MACE-MPA-0+D3(BJ) (machine-learned potential) gives CsRbLi2Mg2O4 [Cm] a Voigt–Reuss–Hill shear modulus of 19.58 GPa, a Young's modulus (Voigt–Reuss–Hill average) of 51.87 GPa, a highest Γ-point phonon frequency of the simulation cell of 586.4 1/cm, a VRH Poisson's ratio of 0.325, a vL (polycrystal) of 4.395 km/s and a polycrystalline transverse sound velocity of 2.239 km/s.

DFT-HSE06 gives CuCdAlS3 [Cm] (+1% biaxial strain in the (001) plane) an a-axis length of 13.00 Å, a b-axis length of 3.889 Å, a c of 5.501 Å, a crystallographic density Dx of 3.955 g/cm³, a ⟨dNN⟩ of 2.309 Å and a shortest Cd–X distance (X in the first shell) of 2.513 Å.

DFT-PBEsol gives SrMgC2O6 [R-3] a wavenumber of the lowest-lying optical phonon at the Brillouin zone centre (negative if imaginary) of 90.58 1/cm, an average high-frequency dielectric constant of 2.772, an isotropically averaged refractive index n(λ → ∞) of 1.665 and a ne − no of -0.182.

DFT-PBEsol predicts that Pb3Sn2SeTe4 [I4mm] (at 6 GPa) has a wavenumber of the lowest-lying optical phonon at the Brillouin zone centre (negative if imaginary) of 18.05 1/cm.

PBEsol+DMFT predicts that NbIrSi [F-43m] has a largest paramagnetic-state d-shell local moment at long times of 0.050 μB and a maximum short-time (τ = 0) d-shell moment of 1.683 μB.

rMS-RPBEl gives InAlGa2Se6 [Cm] a mean atomic volume of 24.5 Å³ per atom.

DFT-r2SCAN gives RuPSe [P21/c] (at 9 GPa) a wavenumber of the lowest-lying optical phonon at the Brillouin zone centre (negative if imaginary) of 141.2 1/cm.

DFT (LDA) predicts that LiBC4As4 [P-43m] has an average electron effective mass of 6.24 m_e.

MACE-MPA-0 (machine-learned potential) predicts that BaNiPF [P4/nmm] (remark: doubtful: it relaxed to a cell whose proportions differ from the given one's by over 8%) has a wavenumber of the lowest-lying optical phonon at the Brillouin zone centre (negative if imaginary) of 62.71 1/cm.

optB86b-vdW gives V6Pd2CuAu [Amm2] (-3% uniaxial strain along [001], other dimensions held) an electronic density of states near the Fermi level (within about 0.2 eV) of 0.851 states/eV per atom.

DFT-PBEsol gives stannite-type Cu2ZnGeTe4 (-1.5% uniaxial strain along [110]) a wavenumber of the lowest-lying optical phonon at the Brillouin zone centre (negative if imaginary) of 50.87 1/cm.

As measured, CaAgP (P-62m) has a volume of 19.93 Å³/atom (diffraction). PET-OMAD-S (machine-learned potential) gives CaAgP [P63/mmc] a mean atomic volume of 20.1 Å³ per atom.